Task: estimate the DFT (PBEsol) result for a Pt substitutional on Ni in NiSc (P4/mmm) (+3% equibiaxial strain parallel to (001), Pt doping level 12.5%).
Answer: unit-cell edge length a 3.218 Å, c-axis lattice parameter 3.058 Å, mean dopant-site bond length (CN = 14) 2.939 Å and relative change in mean atomic volume 0.937 %

Task: estimate the DFT (PBEsol) result for a Cl substitutional on Te in In2CTe (R3m) (sublattice concentration 1/7).
Answer: unit-cell edge length a 3.910 Å, c-axis lattice parameter 21.86 Å, mean dopant-site bond length (CN = 4) 2.889 Å and relative change in mean atomic volume -1.097 %

Q: What does DFT (PBEsol) give for MnCo3 (Pm-3m) (remark: doubtful)?
A: The unit-cell edge length a is 3.425 Å, the density ρ is 9.580 g cm⁻³, the mean distance to the closest neighbouring atom is 2.422 Å and the shortest interatomic distance is 2.422 Å.

Task: estimate the PBE+D3(BJ) result for Se substituting for Sb (site 1 of 3) in BiSbTe2 (P3m1) (1 in 9).
Answer: unit-cell edge length a 4.275 Å, c-axis lattice parameter 24.73 Å, mean dopant-site bond length (CN = 3) 2.855 Å and relative change in mean atomic volume -0.786 %

Q: What does DFT (r2SCAN) give for a Ta substitutional on W (site 3 of 3) in ordered W0.6Mo0.4N (Cm) (11.1% Ta doping)?
A: The unit-cell edge length a is 7.561 Å, the lattice constant b is 2.864 Å, the c-axis lattice parameter is 9.973 Å, the mean dopant-site bond length (CN = 6) is 2.177 Å and the relative change in mean atomic volume is 0.343 %.

Task: estimate the DFT (PBE) result for a substitutional Cd dopant in 2H-gold (sublattice concentration 1/36).
Answer: unit-cell edge length a 2.908 Å, c-axis lattice parameter 4.929 Å, mean dopant-site bond length (CN = 12) 2.951 Å and relative change in mean atomic volume 0.367 %

Q: What does DFT (PBEsol) give for a S substitutional on P in BaPd2PAs (P4/mmm) (12.5% S doping)?
A: The unit-cell edge length a is 4.264 Å, the c-axis lattice parameter is 11.36 Å, the mean dopant-site bond length (CN = 5) is 2.553 Å and the relative change in mean atomic volume is -0.643 %.

Task: estimate the DFT (PBE) result for rhombohedral K2Sn2O3.
Answer: unit-cell edge length a 6.147 Å and c-axis lattice parameter 14.45 Å
Experimentally, K2Sn2O3 (R-3m) has a = 6.001, c = 14.327 Å (rhombohedral, X-ray diffraction).

Task: estimate the DFT (PBEsol) result for Ag3Cd (P63/mmc).
Answer: unit-cell edge length a 5.796 Å, c-axis lattice parameter 4.750 Å, density ρ 10.48 g cm⁻³, mean distance to the closest neighbouring atom 2.882 Å and shortest interatomic distance 2.876 Å

Task: estimate the DFT (PBE) result for jadeite (NaAlSi2O6).
Answer: unit-cell edge length a 9.563 Å, lattice constant b 8.665 Å and c-axis lattice parameter 5.292 Å
Experimentally, NaAlSi2O6 (C2/c) has a = 9.428, b = 8.565, c = 5.226 Å (single crystal, single-crystal X-ray diffraction, on the paper's own axes).

Q: What does DFT (PBEsol) give for an Ag substitutional on Ru (site 3 of 4) in Ru3Pt (P-6m2) (-1% equibiaxial strain parallel to (0001), Ag doping level 4.17%)?
A: The unit-cell edge length a is 2.680 Å, the c-axis lattice parameter is 17.53 Å, the mean dopant-site bond length (CN = 12) is 2.686 Å and the relative change in mean atomic volume is 0.364 %.

Task: estimate the DFT (PBE) result for Sn substituting for Ti (next to 4 C and 2 N) in Ti2CN (P4/mmm) (1 in 16).
Answer: unit-cell edge length a 3.054 Å, c-axis lattice parameter 4.322 Å, mean dopant-site bond length (CN = 6) 2.214 Å and relative change in mean atomic volume 2.232 %

Task: estimate the DFT (PBEsol) result for a Zr substitutional on La in LaAlO3 (lanthanum aluminium oxide) (Imma) (sublattice concentration 1/8).
Answer: unit-cell edge length a 5.337 Å, lattice constant b 7.543 Å, c-axis lattice parameter 5.342 Å, mean dopant-site bond length (CN = 12) 2.614 Å and relative change in mean atomic volume -0.361 %

Task: estimate the rev-vdW-DF2 result for a Se substitutional on Cl in CdCl2-type nickelous chloride (-2% equibiaxial strain parallel to (0001), Se doping level 12.5%).
Answer: unit-cell edge length a 3.380 Å, c-axis lattice parameter 17.21 Å, mean dopant-site bond length (CN = 3) 2.378 Å and relative change in mean atomic volume 0.094 %

Q: What does DFT (PBEsol) give for a Bi substitutional on Si in B20 nickel monosilicide (12.5% Bi doping)?
A: The unit-cell edge length a is 4.622 Å, the mean dopant-site bond length (CN = 7) is 2.705 Å and the relative change in mean atomic volume is 10.26 %.

Q: What does DFT (PBE) give for a Ga substitutional on In in zinc-blende indium monophosphide (sublattice concentration 1/16)?
A: The unit-cell edge length a is 5.930 Å, the mean dopant-site bond length (CN = 4) is 2.424 Å and the relative change in mean atomic volume is -1.422 %.